Compound	Space group	System	experiment	Method	Remark	Highest zone-center phonon [cm⁻¹]
Sb2Te3	No. 166	ε_biax = +2% in the (0001) plane, all other strains zero	unstrained Sb2Te3 (rhombohedral, R-3m): highest zone-centre phonon = 165 cm⁻¹ (Raman spectroscopy)	PBE+D3(BJ)	without LO-TO splitting	160
Hf3Si3N8	Imm2	-	-	GGA-PBE	without LO-TO splitting	908
ordered Ga0.5Al0.5N	No. 160	biaxial ε∥ = +3%, (11-20) plane	-	GGA-PBEsol	without LO-TO splitting	654
ordered MgTe0.25Se0.75	No. 215	-	-	GGA-PBEsol	without LO-TO splitting	312
VO2	-	sheet, same cell size and shape as WO2	-	GGA-PBE	without LO-TO splitting	708
δ-TaN	-	-	-	GGA-PBEsol	without LO-TO splitting	405
1T-HfSe2	No. 164	under +0.75% shear between [11-20] and [0001]	-	r²SCAN+rVV10	without LO-TO splitting	222
Cs2FeCdSi6N6	No. 225	-	-	MACE-MPA-0 (machine-learned potential)	without LO-TO splitting	1129
ordered Hg0.5Zn0.5Te	No. 115	-	-	Stillinger-Weber (force field)	without LO-TO splitting	260
TiCoNi2Al2	No. 38	-	-	PET-OMat-S (machine-learned potential)	without LO-TO splitting	386
ScIn2YN4	No. 156	-	-	GGA-PBEsol	without LO-TO splitting	625
MoAg	P-6m2	-	-	MACE-MPA-0 (machine-learned potential)	without LO-TO splitting	155
NaYAsBr	No. 160	-	-	r²SCAN	without LO-TO splitting	208
Au2CdMnCl6	No. 146	-	-	MACE-MPA-0 (machine-learned potential)	doubtful: it relaxed to a cell whose proportions differ from the given one's by over 8%; without LO-TO splitting	236
MnHg2Ge2	Fmmm	-	-	MACE-MPA-0 (machine-learned potential)	not the ground state; without LO-TO splitting	282
LuTaO4	P-4m2	-	-	SevenNet-l3i5+D3(BJ) (machine-learned potential)	without LO-TO splitting	696
trigonal Te	No. 154	[1-100] axis strained uniaxially by +1.6%	unstrained Te (crystalline tellurium, P3121): highest zone-centre phonon = 142 cm⁻¹ (Raman scattering)	revPBE	doubtful: the differences between the cells may be largely numerical noise or rounding; without LO-TO splitting	138
NaLaHf2O6	I-42m	-	-	PET-OMat-S (machine-learned potential)	without LO-TO splitting	805
Ge	-	-	highest zone-centre phonon = 300.7 cm⁻¹ (diamond, single crystal, 298 K, Raman scattering)	GGA-PBE	without LO-TO splitting	273
ordered CdS0.5Se0.5	-	sheet	-	GGA-PBEsol	without LO-TO splitting	231
EuZnSn	No. 71	-	-	MACE-MPA-0 (machine-learned potential)	without LO-TO splitting	163
HgZn3S2Se2	No. 25	-	-	PBEsol+D3(BJ)	without LO-TO splitting	323
NbSe2	-	sheet, +0.75% biaxial strain in its plane	-	GFN1-xTB (tight binding)	without LO-TO splitting	259
YGaInN3	No. 156	-	-	GGA-PBEsol	without LO-TO splitting	588